Simulation summary

Sn2MnCuDy (space group No. 129); DFT-PBE (remark: 4f levels left out); theoretical gap between filled and empty bands at the mesh's k-points, which can be wider than the band gap (0 if under 0.1 eV): 0.00 eV
MnCsCl3 (space group No. 166), +3% uniaxial deformation along [1-100], cell otherwise fixed; DFT-PBEsol (remark: not the ground state); mean distance to the nearest neighbour: 2.725 Å; shortest distance from Mn to its first shell of neighbours: 2.501 Å; longest distance from Mn to its first shell of neighbours: 2.543 Å
Cr2NbSi6 (space group No. 21); MACE-MPA-0 (machine-learned potential); volume: 13.0 Å³ per atom
AlCo2Nb (space group No. 123); DFT (LDA); formation energy: -0.41 eV per atom
Ni3Co3Mg2C2 (space group No. 115); MACE-MPA-0 (machine-learned potential); elastic constant C44: 57.70 GPa
In3GaAl2Sb6 (space group P-4m2), +2% biaxial strain in the (001) plane; DFT-r2SCAN (remark: doubtful); energy relative to the unstrained cell: 5.706 meV/atom
Al3AgLi2O6 (space group No. 12); SevenNet-l3i5 (machine-learned potential); shear modulus (Hill average): 34.52 GPa; Young's modulus (Hill average): 95.37 GPa; Poisson's ratio (Hill average): 0.381; longitudinal speed of sound in a polycrystal: 6.433 km/s; transverse speed of sound in a polycrystal: 2.817 km/s; elastic Debye temperature: 447.1 K
ordered SnSeTe0.25S0.75, 2D form; DFT-PBEsol; electron affinity: 5.29 eV
Ga2Nb3Ti3 (space group No. 25); PET-MAD-S 1.6 (machine-learned potential) (remark: without LO-TO splitting); highest zone-center phonon: 295 cm⁻¹
ordered Hf0.25Zr0.75Se2 (space group No. 25); HSE06@PBE (remark: doubtful: the step to a band edge, which was taken from another method's bands, may not hold here); theoretical smallest direct gap: 1.335 eV
NiMnCo (space group No. 156); DFT-PBE (remark: doubtful); density of states within about 0.2 eV of the Fermi level: 1.679 states/eV per atom; mean Fermi velocity: 2.528 10⁵ m/s
GeBiInTe4, 2D form, biaxial in-plane strain ε = +0.5%; PBE0; theoretical smallest direct gap: 1.701 eV
Ru2Ni (space group No. 164); DFT-PBEsol; resistivity times mean free path, ρλ (along c): 5.779 10⁻¹⁶ Ω m²; shear modulus (Hill average): 144.6 GPa; Young's modulus (Hill average): 372.0 GPa; elastic constant C11: 529.1 GPa; elastic constant C12: 223.1 GPa; elastic constant C13: 140.2 GPa
Zr2HfC3 (space group No. 164), with the lattice vectors of HfTa2C3; DFT (LDA); theoretical band gap: 0.00 eV
ordered GaP0.5As0.5 (space group No. 156), under uniaxial strain of -0.8% in the [0001] direction; DFT (LDA); lattice constant a: 3.882 Å; lattice constant c: 19.04 Å; density: 4.918 g/cm³; mean distance to the nearest neighbour: 2.364 Å; shortest distance from Ga to its first shell of neighbours: 2.334 Å; longest distance from Ga to its first shell of neighbours: 2.423 Å
WTaN2 (space group No. 156), under uniaxial strain of -2% in the [0001] direction; DFT-r2SCAN; theoretical band gap: 0.00 eV
ordered Ge0.25Si0.75O2 (space group No. 25); DFT-r2SCAN (remark: doubtful: it includes the strain energy of another functional's geometry); energy relative to the Immm order: 3.381 meV/atom
SrO (space group No. 129); DFT (LDA); hole mass (harmonic mean over directions): 1.447 m_e
GeSi2 (space group P-3m1), -1% biaxial strain in the (0001) plane; DFT-PBEsol; strain normal to the (0001) plane: 0.428 %
Pb3Ge8C (space group No. 6); PBE+D3; formation energy: 0.36 eV per atom
BaGeO3 (space group No. 194); MACE-MPA-0 (machine-learned potential); formation energy: -2.30 eV per atom
NbWSrKO6 (space group No. 216); DFT-PBE; volume: 13.0 Å³ per atom
CsCl-type RuSi (space group No. 221), P = 6 GPa; PW91; theoretical band gap: 0.00 eV; vs measured: RuSi (P213) at ambient pressure: band gap 0.31 eV (activated resistivity)
ordered Sc0.75Al0.25N (space group No. 13); DFT-PBE (remark: doubtful: it includes the strain energy of another functional's geometry); energy relative to the I4/mmm order: -21.14 meV/atom
Ga4Al2P3As3 (space group P-4m2); DFT-PBE; formation energy: -0.43 eV per atom
Fe (space group Fm-3m); DFT-PBE (remark: doubtful); elastic constant C44: 241.7 GPa; Poisson's ratio (Hill average): 0.247; longitudinal speed of sound in a polycrystal: 7.582 km/s; transverse speed of sound in a polycrystal: 4.397 km/s; elastic Debye temperature: 666.8 K; vs measured: Fe (Im-3m): Poisson's ratio 0.291 (isotropic-solid value), longitudinal speed of sound 5.96 km/s (bulk (plate) velocity), transverse speed of sound 3.24 km/s (polycrystal, 295 K), Debye temperature 470 K (compiled low-temperature limit)
VSeTe (space group No. 160); optB88-vdW; volume: 23.3 Å³ per atom
hexagonal GaP; revPBE; theoretical smallest direct gap: 1.347 eV; vs measured: GaP (P63mc): band gap 2.19 eV (nanostructure, film, 10 K, photoluminescence excitation)
CuCo (space group No. 194), under biaxial strain of +1.5% in the (0001) plane; MEAM (force field); energy relative to the unstrained cell: 4.614 meV/atom; mean in-plane stress, positive in tension: 4.082 GPa
NbTaO5 (space group No. 6); DFT-HSE06; theoretical band gap: 3.11 eV
Sc2InN3 (space group P-3m1), +1% uniaxial strain along [0001]; DFT-r2SCAN; static dielectric constant: 43.0
beta-Co; DFT-PBEsol; elastic constant C12: 191.1 GPa; elastic constant C44: 165.8 GPa; largest spin moment on one atom: 1.731 μB; Poisson's ratio (Hill average): 0.287; longitudinal speed of sound in a polycrystal: 6.508 km/s; transverse speed of sound in a polycrystal: 3.558 km/s; vs measured: C12 160 GPa (298 K), C44 92 GPa (298 K), Poisson's ratio 0.337 (β (fcc), 298 K); Co (P63/mmc): longitudinal speed of sound 5.73 km/s (298 K); Co (cubic close-packed (fcc), nanocrystalline, Fm-3m): ordered moment 1.8 μB (film, 21.6 nm, for Co, 300 K, SQUID magnetometry); Co (hcp, P63/mmc): transverse speed of sound 3037 m/s (polycrystal)